Computed values

Formula	Space group	Case	Functional	Remark	Result	observed
TiSi6C7	Imm2, #44	-	HISS	-	calculated largest spacing between adjacent energy levels near the Fermi level 2.445 eV; calculated highest occupied to lowest unoccupied eigenvalue gap 2.445 eV	-
SrPtTeO6	P312	neutral Sr interstitial, 27-atom cell	GGA-PBEsol	-	calculated largest spacing between adjacent energy levels near the Fermi level 1.087 eV; calculated highest occupied to lowest unoccupied eigenvalue gap 1.087 eV	-
Cd4AsSe2I	I-42m, #121	substitutional Sb impurity at the Se site, 1 out of 8	HSE	-	calculated largest spacing between adjacent energy levels near the Fermi level 0.941 eV; calculated highest occupied to lowest unoccupied eigenvalue gap 0.000 eV	-
chalcopyrite ZnGeP2	I-42d	Cu substituting for Zn, 1 in 10	GGA-PBEsol	-	calculated largest spacing between adjacent energy levels near the Fermi level 0.933 eV; calculated highest occupied to lowest unoccupied eigenvalue gap 0.000 eV	undoped ZnGeP2 (I-42d): band gap 2.1 eV (single crystal, 300 K)
TlSe-type KInS2	-	substitutional Si impurity at the In site, 1 out of 8	HSE	-	calculated largest spacing between adjacent energy levels near the Fermi level 3.046 eV; calculated highest occupied to lowest unoccupied eigenvalue gap 0.000 eV	-
GaAl5As4Sb2	P3m1	Zn substituting for Al (site 2 of 5), 1 in 20	revPBE0	doubtful	calculated largest spacing between adjacent energy levels near the Fermi level 1.192 eV; net magnetic moment of the simulation cell (spin only) 0.000 μB; maximum atom-resolved spin moment 0.000 μB	-
SrCuInS3	Cmcm, #63	substitutional As impurity at the S site (6-fold site), 1 out of 18	r2SCAN+D4	-	calculated largest spacing between adjacent energy levels near the Fermi level 0.496 eV; calculated highest occupied to lowest unoccupied eigenvalue gap 0.000 eV	-
Rb2CdGe	Cmcm	Sb substituting for Ge, 1 in 8	r²SCAN	-	calculated largest spacing between adjacent energy levels near the Fermi level 0.268 eV; calculated highest occupied to lowest unoccupied eigenvalue gap 0.000 eV	-
InGaSeTe	-	substitutional Pb impurity at the In site in a sheet, 1 out of 9	GGA-PBEsol	-	calculated largest spacing between adjacent energy levels near the Fermi level 0.240 eV; calculated highest occupied to lowest unoccupied eigenvalue gap 0.000 eV	-
MgCd5ZnTe7	R3m, #160	substitutional Cl impurity at the Te site (site 5 of 7), 1 out of 21	HSE	doubtful	calculated largest spacing between adjacent energy levels near the Fermi level 0.968 eV	-
Rb2KTlI4	P2/m, #10	neutral I vacancy (next to 1 K, 3 Rb and 2 Tl), 32-atom host supercell	r²SCAN	-	calculated largest spacing between adjacent energy levels near the Fermi level 2.612 eV; calculated highest occupied to lowest unoccupied eigenvalue gap 0.806 eV	-
Ga4P3As	R3m	Si substituting for Ga (site 6 of 8), 1 in 24	r²SCAN	doubtful	calculated largest spacing between adjacent energy levels near the Fermi level 1.073 eV	GaP0.75As0.25 (alloy, F-43m): band gap 2.12 eV (300 K, indirect, single-crystal epitaxial film, optical measurement)
In2TeS	-	substitutional F impurity at the S site in a sheet, 1 out of 9	HSE12	-	calculated largest spacing between adjacent energy levels near the Fermi level 1.105 eV; net magnetic moment of the simulation cell (spin only) 1 μB; maximum atom-resolved spin moment 0.039 μB	-
gamma-yttrium disilicate	-	substitutional S impurity at the O site (site 3 of 4), 7.14% S substitution	vdW-DF3-opt2	-	calculated largest spacing between adjacent energy levels near the Fermi level 4.438 eV; calculated highest occupied to lowest unoccupied eigenvalue gap 4.438 eV	-
InSiTe3	P-31m	Nb substituting for Si, 1 in 6	HSE	-	calculated largest spacing between adjacent energy levels near the Fermi level 0.588 eV; calculated highest occupied to lowest unoccupied eigenvalue gap 0.000 eV	-
gallium(II) sulfide (GaS)	R-3m, #166	substitutional Al impurity at the Ga site, 7.14% Al substitution	v2-sregTM	-	calculated largest spacing between adjacent energy levels near the Fermi level 1.883 eV; calculated highest occupied to lowest unoccupied eigenvalue gap 1.883 eV	GaS (3-layer polytype, R-3m): band gap 2.55 eV (film, room-temperature photoluminescence)
3R beta-CuCNS	R3m	-	r2SCAN+rVV10	-	calculated largest spacing between adjacent energy levels near the Fermi level 2.296 eV; calculated highest occupied to lowest unoccupied eigenvalue gap 2.296 eV	optical gap 3.6 eV (β, p-type, absorption edge at 345 nm, diffuse reflectance)
K2AuBi	Cmcm, #63	substitutional Si impurity at the Bi site, 1 out of 8	HSE	-	calculated largest spacing between adjacent energy levels near the Fermi level 0.646 eV; calculated highest occupied to lowest unoccupied eigenvalue gap 0.646 eV; net magnetic moment of the simulation cell (spin only) 1 μB; maximum atom-resolved spin moment 0.216 μB	-
magnesium aluminate (MgAl2O4)	Cmcm, #63	substitutional Mo impurity at the Al site, 1 out of 12	HSE	-	calculated largest spacing between adjacent energy levels near the Fermi level 3.275 eV; calculated highest occupied to lowest unoccupied eigenvalue gap 3.275 eV; net magnetic moment of the simulation cell (spin only) 3 μB; maximum atom-resolved spin moment 1.850 μB	-
GdH2O2Cl	P2_1/m, #11	substitutional Zr impurity at the Gd site, 1 out of 4	HSE	doubtful: the result may owe much to the strain of another method's geometry	calculated largest spacing between adjacent energy levels near the Fermi level 4.370 eV; calculated highest occupied to lowest unoccupied eigenvalue gap 1.631 eV	-
chalcopyrite zinc silicon arsenide	-	substitutional Co impurity at the Si site, 1 out of 10	TASK	-	calculated largest spacing between adjacent energy levels near the Fermi level 0.681 eV; calculated highest occupied to lowest unoccupied eigenvalue gap 0.000 eV	undoped ZnSiAs2 (chalcopyrite, I-42d): band gap 1.7 eV (298 K)
Rb2CdCl2Br2	I4/mmm, #139	-	PBEsol+D3	-	calculated largest spacing between adjacent energy levels near the Fermi level 2.799 eV; calculated highest occupied to lowest unoccupied eigenvalue gap 2.799 eV	-
Ca2HgBr6	C2/m	-	r2SCAN+D4	-	calculated largest spacing between adjacent energy levels near the Fermi level 2.360 eV; calculated highest occupied to lowest unoccupied eigenvalue gap 2.360 eV	-
InAl3P2Sb2	Cmm2, #35	substitutional Se impurity at the Sb site, 1 out of 8	AM05	-	calculated largest spacing between adjacent energy levels near the Fermi level 0.341 eV; calculated highest occupied to lowest unoccupied eigenvalue gap 0.000 eV	-
alpha-Sr2CuB2O6	-	neutral antisite Cu on the Sr sublattice, 44-atom host supercell	HSE	doubtful	calculated largest spacing between adjacent energy levels near the Fermi level 2.151 eV	-
CoGa2S4	I-4	In substituting for Co, 12.5% In	mBEEF	-	calculated largest spacing between adjacent energy levels near the Fermi level 1.095 eV; calculated highest occupied to lowest unoccupied eigenvalue gap 0.000 eV	-
barium metatantalate (BaTa2O6)	P4/mmm, #123	neutral O vacancy (4-fold site), 36-atom host supercell	r2SCAN+rVV10	doubtful: the moment doesn't fit the electron count, so bands are partly filled on this k-mesh	calculated largest spacing between adjacent energy levels near the Fermi level 1.780 eV; calculated highest occupied to lowest unoccupied eigenvalue gap 0.000 eV	undoped BaTa2O6 (orthorhombic): band gap 4.1 eV
cadmium iodide (CdI2)	P-3m1, #164	-	HSE06+D3(BJ)	-	calculated largest spacing between adjacent energy levels near the Fermi level 3.230 eV; calculated highest occupied to lowest unoccupied eigenvalue gap 3.230 eV	CdI2 (P63mc): band gap 3.47 eV (an indirect gap, at an unstated temperature, from the absorption edge)
MgCd2Cl6	-	2D sheet	HSE	-	calculated largest spacing between adjacent energy levels near the Fermi level 5.589 eV; calculated highest occupied to lowest unoccupied eigenvalue gap 5.589 eV	-
La2Si2O7	P1	N substituting for O (site 11 of 14), 1 in 28	HSE	doubtful	calculated largest spacing between adjacent energy levels near the Fermi level 2.849 eV	-
zinc blende indium phosphide	F-43m, #216	substitutional Y impurity at the In site, 1 out of 16	AM05	-	calculated largest spacing between adjacent energy levels near the Fermi level 0.781 eV; calculated highest occupied to lowest unoccupied eigenvalue gap 0.781 eV	undoped InP (zincblende, F-43m): band gap 1.34 eV (300 K, direct)
HgO	P3221	As substituting for O, 1 in 12	PBEsol+D3(BJ)	doubtful	calculated largest spacing between adjacent energy levels near the Fermi level 0.256 eV	undoped HgO (montroydite, Pnma): band gap 1.9 eV